Li₂AgAl (F-43m) by PBE+D4 -> average DOS within approximately ±0.2 eV of the Fermi level 0.321 states/eV per atom, avg. Fermi velocity v_F 9.978 10⁵ m/s
zinc-blende HfC, neutral copper at an interstitial site (Cuᵢ), 32-atom cell, Hf-rich by MACE-MPA-0 (machine-learned potential) -> formation energy -0.41 eV
MgZn₂O₃ (Cm), lanthanum on the magnesium site (LaMg) (site 1 of 2), 1 in 6 by PBEsol -> unit-cell edge length a 11.87 Å, cell parameter along the b axis 3.318 Å, unit-cell edge length c 7.720 Å, average bond length at the dopant site (4 nearest neighbors) 2.260 Å, change in average atomic volume 4.264 %
BiCuSeO (P4/nmm), (100) surface, 7.8 Å film by HSE06 -> calculated band gap E_g 1.25 eV; vs experiment: bulk BiCuSeO (tetragonal ZrCuSiAs type, P4/nmm): band gap = 0.8 eV (powder, 300 K, UV-Vis diffuse reflectance)
InSn (C2/m), (010) facet, 10.1 Å film by PET-OMAD-S (machine-learned potential) (remark: doubtful) -> surface formation energy 0.46 J/m²
InAl₂PAs₂ (Imm2) by PET-OMat-S (machine-learned potential) -> E_form -0.41 eV atom⁻¹
Mg₂ZnO₃ (P-3m1), (11-20) facet, 9.0 Å film by PBE+U -> conduction band minimum below the vacuum level 3.21 eV
Cd₂ZnS₂Se (I-4m2), (100) facet, 4.1 Å film by r2SCAN+D4 (remark: doubtful: it includes the strain energy of another functional's geometry) -> surface formation energy 0.44 J/m²
Ti₂SiGe (P-6m2), neutral carbon at an interstitial site (Cᵢ), 36-atom cell by PBEsol -> largest displacement of a host atom 0.135 Å
β-GaAlO₃, (001) facet, 11.0 Å film by PBE0@PBE -> E_vac − E_VBM 8.55 eV
L12 LaPd3 (Pm-3m) by PBE -> E_form -0.79 eV atom⁻¹
Sb2SeTe2 (R-3m) by PBE+D4 -> average volume per atom 29.9 Å3/atom
Ca3CTe (Pm-3m) by PBE -> unit-cell edge length a 5.023 Å
HfGeSi₄N₈ (Pm) by PBE -> calculated band gap E_g 2.85 eV
zinc-blende GaBi (F-43m), (110) facet, 8.9 Å film by PBEsol -> conduction band minimum below the vacuum level 3.99 eV
Ta₄InTe₄Se₄ (F-43m), (001) facet, 5.5 Å film by r2SCAN -> average nearest-neighbor distance 2.620 Å, slab thickness between the outermost nuclei 3.272 Å, shortest interatomic distance 2.500 Å